LiBeBi [P63mc] by PBEsol → elastic stiffness constant C$_{13}$ 17.94 GPa, elastic stiffness constant C$_{33}$ 108.2 GPa, elastic stiffness constant C$_{44}$ 36.16 GPa, Poisson's ratio (Hill) 0.191, polycrystalline longitudinal elastic wave velocity v$_{l}$ 3.888 km/s, transverse wave speed c$_{T}$ in a polycrystalline solid 2.402 km/s
Pb2SnGeP4 [I-4] by r2SCAN (remark: without LO-TO splitting) → top zone-centre optical mode 356 1/cm
Cu$_{3}$S$_{2}$TaTe$_{2}$ [Cmm2], +1.5% [010] uniaxial strain by HISS+SOC → calculated minimum direct energy gap 2.756 eV
tetragonal Co1 Ir1 Ni2 Si2 [P4mm], at the lattice parameters of IrPdNi2Si2 by HSE06 → calculated bandgap energy 0.00 eV
ordered Cd$_{0.5}$Hg$_{0.5}$Te [P$\bar{4}$m2], superlattice period 3 + 3 by HSE06 → calculated bandgap energy 0.63 eV
ordered Ta$_{2}$Al$_{0.5}$Ga$_{0.5}$ [I422] by PBEsol → average volume per atom 16.6 Å3/atom
YZnPO [R-3m], +6.75% shear strain between [1-100] and [11-20] by HISS → lowest zone-centre optic mode frequency (negative when imaginary) 89.48 1/cm
ordered Zr$_{0.75}$Ti$_{0.25}$O$_{2}$ [P$\bar{4}$3m], -0.8% isotropic strain within the (001) plane by SevenNet-l3i5 (machine-learned potential) → average volume per atom 11.2 Å3/atom
AlIn$_{2}$N$_{4}$Y [Pm] by PBEsol → average volume per atom 14.5 Å3/atom
AuCuAl2O4 [P-6m2] by HSE06 → calculated bandgap energy 2.23 eV
FeMn$_{5}$ [Cmmm] by PBEsol (remark: doubtful) → magnetic moment 0.04 μB/atom
Ni$_{2}$PdSn$_{4}$ [R$\bar{3}$m] by r2SCAN → calculated bandgap energy 0.00 eV
Al$_{3}$Ru$_{4}$W [I4/mmm] by r2SCAN → cell length a 4.263 Å, lattice parameter c 12.03 Å, mass density 10.16 g/cc, avg. NN distance r$_{NN}$ 2.594 Å
CHf$_{6}$ [P$\bar{3}$1m] by BEEF-vdW → average DOS within approximately ±0.4 eV of the Fermi level 0.815 states/eV per atom
carbon subsulfide (C$_{3}$S$_{2}$) [Cmce] by r2SCAN+D3(BJ) (remark: without LO-TO splitting) → top zone-centre optical mode 2197 1/cm
InNSc$_{2}$Y [P4/mmm], +1.5% [110] uniaxial strain by PET-OMAD-S (machine-learned potential) → average volume per atom 18.9 Å3/atom
Cs3NaMoWO8 [P3m1], +1% biaxial strain in the (0001) plane, other dimensions held by RS-DDH → calculated minimum direct energy gap 7.996 eV
SbScSr [I4/mmm] by MACE-MPA-0 (machine-learned potential) → bulk modulus 43 GPa
CsKH2Cl4 [I422] by OFR2 → average electron effective mass 0.45 m₀
AlInSe$_{3}$ [Cc] by PET-MAD-S 1.6 (machine-learned potential) (remark: without LO-TO splitting) → top zone-centre optical mode 404 1/cm
BaC$_{2}$MgO$_{6}$ [R$\bar{3}$] by r2SCAN (remark: without LO-TO splitting) → top zone-centre optical mode 1456 1/cm
γ-nickel orthosilicate by DD-r2SCANH → highest spin magnetic moment among all atomic sites 1.747 μ_B [lab value: Ni2SiO4 (Pnma): ordered moment = 2.03 μB (for Ni, 2 K, neutron powder diffraction)]
Cl$_{6}$RbSn$_{2}$Tl [R3] by PET-OMAD-S (machine-learned potential) → average volume per atom 31.9 Å3/atom
F$_{2}$LuO$_{6}$ScSe$_{2}$ [Pm] by r2SCAN → static dielectric constant κ 9.5